Simulation summary

We ran RPBE on SrNi2As2 [No. 139] ((001) biaxial strain, ε = +2.4%) and found that its electronic DOS in a window of about ±0.2 eV centered on the Fermi energy is 0.612 states/eV per atom, its elastic strain energy is 6.967 meV/atom and its average in-plane stress (tensile positive) is 2.263 GPa. When TiSnS2Se2 [P2/m] (-3% biaxial strain in the (100) plane) is calculated with optB88-vdW, the electronic DOS in a window of about ±0.2 eV centered on the Fermi energy is 0.214 states/eV per atom, the elastic strain energy is 15.47 meV/atom and the average in-plane stress (tensile positive) is -3.575 GPa. When LiMgH2 [No. 123] (under an applied pressure of 10 GPa) is calculated with r2SCAN, the electronic DOS in a window of about ±0.2 eV centered on the Fermi energy is 0.183 states/eV per atom and the avg. Fermi velocity vF is 6.887 10⁵ m/s. When Sn2O [No. 141] (fixed Sn2N cell) is calculated with PBE+D3(BJ), the electronic DOS in a window of about ±0.2 eV centered on the Fermi energy is 0.260 states/eV per atom. When ZrTi2VC4 [No. 47] (-3.6% (001) biaxial strain, out-of-plane dimension fixed) is calculated with PBE+SOC, the electronic DOS in a window of about ±0.2 eV centered on the Fermi energy is 0.295 states/eV per atom. We ran PBEsol on ordered GaSb0.75P0.25 [No. 215] (remark: doubtful) and found that its electronic DOS in a window of about ±0.2 eV centered on the Fermi energy is 0.037 states/eV per atom. We ran LDA on VNbO4 [No. 119] (+1% (100) biaxial strain, out-of-plane dimension fixed) and found that its electronic DOS in a window of about ±0.2 eV centered on the Fermi energy is 0.640 states/eV per atom, its spin polarisation of the electronic states near the Fermi level is 89.77 % and its maximum atom-resolved spin moment is 1.552 μB. When zinc-blende iron mononitride [No. 216] is calculated with r2SCAN, the electronic DOS in a window of about ±0.2 eV centered on the Fermi energy is 0.548 states/eV per atom and the avg. Fermi velocity vF is 4.082 10⁵ m/s. When Na2F3 [No. 167] is calculated with optB88-vdW, the electronic DOS in a window of about ±0.2 eV centered on the Fermi energy is 1.845 states/eV per atom. When Ti2PdNiSi4 [No. 6] (under an applied pressure of 1.5 GPa) is calculated with AM05, the electronic DOS in a window of about ±0.2 eV centered on the Fermi energy is 0.450 states/eV per atom. We ran PBE on bcc rubidium and found that its electronic DOS in a window of about ±0.2 eV centered on the Fermi energy is 0.903 states/eV per atom and its avg. Fermi velocity vF is 7.341 10⁵ m/s. When HfZrSi2 [P21/m] (+0.5% biaxial strain in the (001) plane) is calculated with LDA, the electronic DOS in a window of about ±0.2 eV centered on the Fermi energy is 0.246 states/eV per atom. When CuGaO2 (copper gallium oxide) [No. 160] is calculated with PBE, the electronic DOS in a window of about ±0.2 eV centered on the Fermi energy is 0.382 states/eV per atom and the avg. Fermi velocity vF is 1.747 10⁵ m/s. We ran PBE+D3(BJ) on ordered TiS0.5Se1.5 [No. 156] and found that its electronic DOS in a window of about ±0.2 eV centered on the Fermi energy is 0.290 states/eV per atom, its Hill-averaged shear modulus GH is 31.26 GPa, its isotropic Young's modulus in the Voigt–Reuss–Hill (VRH) scheme is 75.54 GPa, its elastic stiffness c11 is 123.1 GPa, its elastic stiffness c12 is 26.72 GPa and its elastic stiffness c13 is 15.76 GPa. We ran LDA on Zn3CS [No. 47] and found that its electronic DOS in a window of about ±0.2 eV centered on the Fermi energy is 0.072 states/eV per atom. When hcp lead is calculated with SCAN, the electronic DOS in a window of about ±0.2 eV centered on the Fermi energy is 0.559 states/eV per atom. We ran LAK on PbGe [No. 186] ((11-20) biaxial strain, ε = -0.75%) and found that its electronic DOS in a window of about ±0.2 eV centered on the Fermi energy is 0.112 states/eV per atom, its elastic strain energy is 0.942 meV/atom and its average in-plane stress (tensile positive) is -0.585 GPa. When WMoGeSi3 [No. 99] is calculated with PBE, the electronic DOS in a window of about ±0.2 eV centered on the Fermi energy is 0.118 states/eV per atom. We ran WC on Ag5CuSn2 [No. 6] and found that its electronic DOS in a window of about ±0.2 eV centered on the Fermi energy is 0.263 states/eV per atom. When TaMoS2Se2 [No. 187] is calculated with PBE, the electronic DOS in a window of about ±0.2 eV centered on the Fermi energy is 0.451 states/eV per atom. We ran PBEsol on orthorhombic nickel germanide [No. 62] and found that its electronic DOS in a window of about ±0.2 eV centered on the Fermi energy is 0.304 states/eV per atom. When PtCu2Al6 [No. 164] is calculated with rVV10, the electronic DOS in a window of about ±0.2 eV centered on the Fermi energy is 0.302 states/eV per atom. We ran PBE on Ta3Al5 [No. 47] ((001) biaxial strain, ε = -1%) and found that its electronic DOS in a window of about ±0.2 eV centered on the Fermi energy is 0.480 states/eV per atom, its elastic strain energy is 2.415 meV/atom and its average in-plane stress (tensile positive) is -2.372 GPa. When WN [P63mc] is calculated with PBE, the electronic DOS in a window of about ±0.2 eV centered on the Fermi energy is 0.700 states/eV per atom. We ran WC on Li2CoGeO4 [P2/m] and found that its electronic DOS in a window of about ±0.2 eV centered on the Fermi energy is 0.375 states/eV per atom, its spin polarisation of the electronic states near the Fermi level is -99.27 % and its maximum atom-resolved spin moment is 2.548 μB. When La2Au3Sb [Pmm2] is calculated with PBEsol, the electronic DOS in a window of about ±0.2 eV centered on the Fermi energy is 0.538 states/eV per atom. We ran r2SCAN on a 2D sheet of ReSeTe and found that its electronic DOS in a window of about ±0.2 eV centered on the Fermi energy is 0.738 states/eV per atom. We ran PBEsol on WMoCSi [No. 156] and found that its electronic DOS in a window of about ±0.2 eV centered on the Fermi energy is 0.344 states/eV per atom, its avg. Fermi velocity vF is 4.461 10⁵ m/s, its direction-averaged ωp is 3.979 eV, its unscreened plasma energy in the basal plane is 3.532 eV, its ωp ∥ c is 4.749 eV and its ρ × λ (directional average) is 15.49 10⁻¹⁶ Ω m². When Hf2InC (hafnium indium carbide) [No. 194] (fixed Nb2InC cell) is calculated with revPBE, the electronic DOS in a window of about ±0.2 eV centered on the Fermi energy is 0.260 states/eV per atom. When HfZr5Au2Ag [No. 42] (+4.5% (001) biaxial strain, out-of-plane dimension fixed) is calculated with r2SCAN, the electronic DOS in a window of about ±0.2 eV centered on the Fermi energy is 0.530 states/eV per atom, the elastic strain energy is 62.11 meV/atom and the average in-plane stress (tensile positive) is 9.617 GPa. When TiTa2Nb2N5 [No. 12] ((010) biaxial strain, ε = +2%) is calculated with PBE, the electronic DOS in a window of about ±0.2 eV centered on the Fermi energy is 0.358 states/eV per atom. We ran PBEsol on face-centered cubic lithium metal and found that its electronic DOS in a window of about ±0.2 eV centered on the Fermi energy is 0.497 states/eV per atom, its avg. Fermi velocity vF is 7.924 10⁵ m/s, its Hill-averaged shear modulus GH is 5.72 GPa, its isotropic Young's modulus in the Voigt–Reuss–Hill (VRH) scheme is 15.08 GPa, its elastic stiffness c11 is 16.33 GPa and its elastic stiffness c12 is 12.73 GPa. In the lab, Li (Im-3m) shows a shear modulus of 4 GPa (298 K, Hill average of elastic constants measured by nanoindentation) and a Young's modulus of 11.8 GPa.